| Crystal | Symmetry | Case | Method | Result | lab value |
|---|---|---|---|---|---|
| HfTiO4 | P-4m2 | on the lattice of HfZrO4 | PBE | m_h* (harmonic average over directions) 1.483 m_e | - |
| V4Zn5 | I4/mmm, #139 | - | PET-MAD-S 1.6 (machine-learned potential) | formation energy per atom -0.1 eV/atom | - |
| Pb3S2Se | Immm, #71 | -1.5% uniaxial strain along [100] | optB88-vdW | lowest q = 0 optical phonon frequency ν_opt (minus sign if imaginary) -25.48 cm-1 | - |
| NbMo2N3 | P-6m2 | -1% biaxial strain in the (10-10) plane | r²SCAN | calculated electronic band gap 0.0 eV | - |
| Au4SrP2 | R-3m | - | LAK | mean density of states in a window of roughly ±0.2 eV centred on E_F 0.115 states/eV per atom | - |
| GaAlAs2 | P3m1, #156 | - | r2SCAN+D4 | shear modulus (VRH average) 45.18 GPa; VRH-averaged elastic modulus E 113.4 GPa; elastic stiffness constant C11 143.1 GPa; elastic stiffness constant C12 50.69 GPa; elastic stiffness constant C13 33.09 GPa | - |
| V2CoBC | Pnnm, #58 | - | PBE | total magnetic moment per atom 0.0 μ_B/atom | - |
| MgZn2S2Se | P3m1, #156 | at 3 GPa | PBE | mean atomic volume 21 A^3/atom | - |
| rhombohedral antimony | - | -2.4% uniaxial strain along [0001] | PET-OMat-S (machine-learned potential) | mean atomic volume 32 A^3/atom | unstrained Sb (R-3m): volume 29.96 Å³/atom (4 K, diffraction) |
| beta-silicon nitride | - | started as P63 | PET-OMAD-S+D3(BJ) (machine-learned potential) | E − E(P63/m) 0.00 meV per atom | - |
| GaAlN2 | P3m1, #156 | -2.4% biaxial strain in the (0001) plane | PET-OMat-S (machine-learned potential) | total energy per atom referenced to zero strain 18.32 meV per atom; avg. in-plane stress (+ = tension) -11.34 GPa | - |
| Ge3SiO8 | R-3, #148 | -0.8% uniaxial strain along [1-100] | rigid-ion Morse (force field) | total energy per atom referenced to zero strain 0.573 meV per atom; longitudinal stress in uniaxial tension (+) or compression (−) -2.760 GPa | - |